[DFT-HSE06] ZrSc7Sn4 in I-42m: calculated E_gap = 0.00 eV
[DFT-r2SCAN] Sn4CuPd2 in #166, +0.8% (10-10) biaxial strain: calculated E_gap = 0.00 eV
[GW (G0W0@r2SCAN)] MgZn3S2Te2 in C2, -1.6% uniaxial strain along [100]: calculated E_gap = 2.95 eV
[DFT-HSE06] defect chalcopyrite In2CdTe4 in #82: calculated E_gap = 1.61 eV; vs lab value: band gap 1.15 eV (293 K, indirect, unpolarized, optical absorption)
[r2SCAN+D3(BJ)] tetradymite (Bi2Te2S) in #166: calculated E_gap = 0.61 eV; vs lab value: band gap 0.22 eV (polycrystal, from the Seebeck coefficient against temperature)
[DSH] zinc-blende MgTe, ε_[110] = -2%, uniaxial: calculated E_gap = 3.65 eV; vs lab value: unstrained MgTe (F-43m): band gap 3.5 eV (quoted in the Experimental column of Table 1)
[DFT (LDA)] Ti2NbZn in Fm-3m: calculated E_gap = 0.00 eV
[vdW-DF3-opt2] AlRuZr4C2 in #187: calculated E_gap = 0.00 eV
[DFT-r2SCAN] CuPt-ordered AlInP2 in #160, -3% biaxial strain in (0001), no Poisson relaxation: calculated E_gap = 1.37 eV; vs lab value: Al0.5In0.5P (alloy, F-43m): smallest direct gap 2.69 eV (film, 5 K)
[DFT-r2SCAN] Rh5Ti in #65, ε_[001] = -2%, uniaxial: calculated E_gap = 0.00 eV
[M05] Li2LaO6I in R-3, at 8 GPa: calculated E_gap = 6.34 eV
[DD-RSH-CAM] Zr2SrBaO6 in #146: calculated E_gap = 7.56 eV
[HSEsol] BaSnO3 in Imma: calculated E_gap = 2.81 eV; vs lab value: BaSnO3 (phase not stated): band gap 2.99 eV (single crystal, 297 K, indirect, undoped, extrapolated absorption edge, optical absorption)
[r2SCAN0] La2Na2SeS3 in #8: calculated E_gap = 4.21 eV
[DFT-PBEsol] VTiTaSi6 in #42: calculated E_gap = 0.00 eV
[r2SCAN+SOC] Hf2SiO in #194, +0.5% (0001) biaxial strain: calculated E_gap = 0.00 eV